First-principles data

[DFT-PBE] AuInSe2 (space group P3m1, no. 156) (remark: without LO-TO splitting): maximum zone-center phonon frequency (no LO-TO splitting) = 188 cm^-1
[DFT-PBE] GeSi5C6 (space group P3m1), -4.5% biaxial strain in the (0001) plane (remark: without LO-TO splitting): maximum zone-center phonon frequency (no LO-TO splitting) = 958 cm^-1
[GFN1-xTB (tight binding)] wurtzite InN (space group P63mc), +1.5% biaxial strain in the (0001) plane (remark: without LO-TO splitting): maximum zone-center phonon frequency (no LO-TO splitting) = 423 cm^-1; vs lab value: InN (F-43m): highest zone-centre phonon = 457 cm⁻¹ (film, Raman scattering)
[DFT-PBE] rhombohedral Sb (space group R-3m), -1.5% biaxial strain in the (0001) plane, other dimensions held (remark: without LO-TO splitting): maximum zone-center phonon frequency (no LO-TO splitting) = 151 cm^-1; vs lab value: unstrained Sb (rhombohedral beta-phase (grey arsenic type), R-3m): highest zone-centre phonon = 149.2 cm⁻¹ (Raman spectroscopy)
[DFT-PBEsol] In3Pb (space group Cmmm, no. 65) (remark: without LO-TO splitting): maximum zone-center phonon frequency (no LO-TO splitting) = 107 cm^-1
[SevenNet-l3i5+D3(BJ) (machine-learned potential)] YGaO3 (space group R32, no. 155) (remark: without LO-TO splitting): maximum zone-center phonon frequency (no LO-TO splitting) = 623 cm^-1
[DFT-PBEsol] titanium nitride (space group Fm-3m, no. 225), in the ZrN lattice (remark: without LO-TO splitting): maximum zone-center phonon frequency (no LO-TO splitting) = 281 cm^-1
[PET-OMAD-S (machine-learned potential)] GeSi2 (space group I-4m2, no. 119), [001] axis strained uniaxially by -1% (remark: without LO-TO splitting): maximum zone-center phonon frequency (no LO-TO splitting) = 477 cm^-1
[optB88-vdW] lead selenide, atomically thin sheet (remark: without LO-TO splitting): maximum zone-center phonon frequency (no LO-TO splitting) = 187 cm^-1
[DFT-PBEsol] TiLi2Al (space group Fm-3m) (remark: without LO-TO splitting): maximum zone-center phonon frequency (no LO-TO splitting) = 473 cm^-1
[PET-OMat-S (machine-learned potential)] AuCdSn2 (space group P-3m1, no. 164) (remark: without LO-TO splitting): maximum zone-center phonon frequency (no LO-TO splitting) = 142 cm^-1
[rigid-ion Morse (force field)] ordered Ba0.5Sr0.5ZrO3 (space group Pmm2, no. 25) (remark: doubtful; without LO-TO splitting): maximum zone-center phonon frequency (no LO-TO splitting) = 871 cm^-1
[DFT-PBEsol] YInN2 (space group P3m1) (remark: without LO-TO splitting): maximum zone-center phonon frequency (no LO-TO splitting) = 520 cm^-1
[SevenNet-0 (machine-learned potential)] CuLaC2O6 (space group R-3, no. 148) (remark: without LO-TO splitting): maximum zone-center phonon frequency (no LO-TO splitting) = 1357 cm^-1
[MACE-MPA-0 (machine-learned potential)] Cu2Co3Ni3 (space group P4mm, no. 99) (remark: without LO-TO splitting): maximum zone-center phonon frequency (no LO-TO splitting) = 254 cm^-1
[DFT-PBE] RhCuAl2 (space group Fm-3m, no. 225) (remark: without LO-TO splitting): maximum zone-center phonon frequency (no LO-TO splitting) = 298 cm^-1
[PET-OMat-S (machine-learned potential)] TaPd3 (space group Pm-3m), on the lattice of TaRh3 (remark: without LO-TO splitting): maximum zone-center phonon frequency (no LO-TO splitting) = 222 cm^-1
[DFT-r2SCAN] tetragonal WSi2 (space group I4/mmm) (remark: without LO-TO splitting): maximum zone-center phonon frequency (no LO-TO splitting) = 457 cm^-1; vs lab value: WSi2 (I4/mmm): highest zone-centre phonon = 450 cm⁻¹ (film, Raman scattering)
[MACE-MPA-0 (machine-learned potential)] cubic sodium selenoantimonate (space group I-43m, no. 217), +1% biaxial strain parallel to (001) (remark: without LO-TO splitting): maximum zone-center phonon frequency (no LO-TO splitting) = 229 cm^-1
[DFT-PBE] ScAlP2 (space group P3m1) (remark: without LO-TO splitting): maximum zone-center phonon frequency (no LO-TO splitting) = 380 cm^-1
[PET-OMAD-S (machine-learned potential)] YScGaN3 (space group P3m1, no. 156) (remark: without LO-TO splitting): maximum zone-center phonon frequency (no LO-TO splitting) = 627 cm^-1
[DFT-PBEsol] strontium disilicide (space group P4_132, no. 213), +2.25% biaxial (001) strain at constant perpendicular cell length (remark: without LO-TO splitting): maximum zone-center phonon frequency (no LO-TO splitting) = 393 cm^-1
[SevenNet-0 (machine-learned potential)] ThCo2H2 (space group P6/mmm, no. 191) (remark: without LO-TO splitting): maximum zone-center phonon frequency (no LO-TO splitting) = 694 cm^-1
[DFT-r2SCAN] BaPbSn2O6 (space group Amm2, no. 38) (remark: without LO-TO splitting): maximum zone-center phonon frequency (no LO-TO splitting) = 702 cm^-1
[DFT-PBE] ZnTe (space group F-43m) (remark: without LO-TO splitting): maximum zone-center phonon frequency (no LO-TO splitting) = 170 cm^-1; vs lab value: highest zone-centre phonon = 176.8 cm⁻¹ (inelastic neutron scattering at room temperature)
[CHGNet 0.3.0 (machine-learned potential)] chalcopyrite AGSe (space group I-42d, no. 122), -3.6% biaxial (001) strain at constant perpendicular cell length (remark: without LO-TO splitting): maximum zone-center phonon frequency (no LO-TO splitting) = 190 cm^-1; vs lab value: unstrained AgGaSe2 (I-42d): highest zone-centre phonon = 252.1 cm⁻¹ (polarised infrared spectroscopy)
[rev-vdW-DF2] 2H-tungsten diselenide, -2.25% biaxial strain parallel to (0001) (remark: without LO-TO splitting): maximum zone-center phonon frequency (no LO-TO splitting) = 306 cm^-1; vs lab value: unstrained WSe2 (P63/mmc): highest zone-centre phonon = 310 cm⁻¹ (resonant Raman scattering)
[DFT-PBE] Mg3BIn (space group Pm-3m, no. 221) (remark: without LO-TO splitting): maximum zone-center phonon frequency (no LO-TO splitting) = 526 cm^-1
[PBE+D3(BJ)] HfSSe (space group P3m1, no. 156), sheared by +4.5% between the [0001] and [1-100] axes (remark: without LO-TO splitting): maximum zone-center phonon frequency (no LO-TO splitting) = 304 cm^-1
[EAM (force field)] hcp Cu (space group P63/mmc), -1% biaxial strain in the (0001) plane (remark: without LO-TO splitting): maximum zone-center phonon frequency (no LO-TO splitting) = 262 cm^-1
[PBE+D3(BJ)] GaAl2As3 (space group I-4m2, no. 119), [001] axis strained uniaxially by +2% (remark: without LO-TO splitting): maximum zone-center phonon frequency (no LO-TO splitting) = 390 cm^-1
[GFN1-xTB (tight binding)] ordered Ge0.75Si0.25 (space group P-3m1, no. 164), -1% biaxial strain parallel to (11-20) (remark: without LO-TO splitting): maximum zone-center phonon frequency (no LO-TO splitting) = 332 cm^-1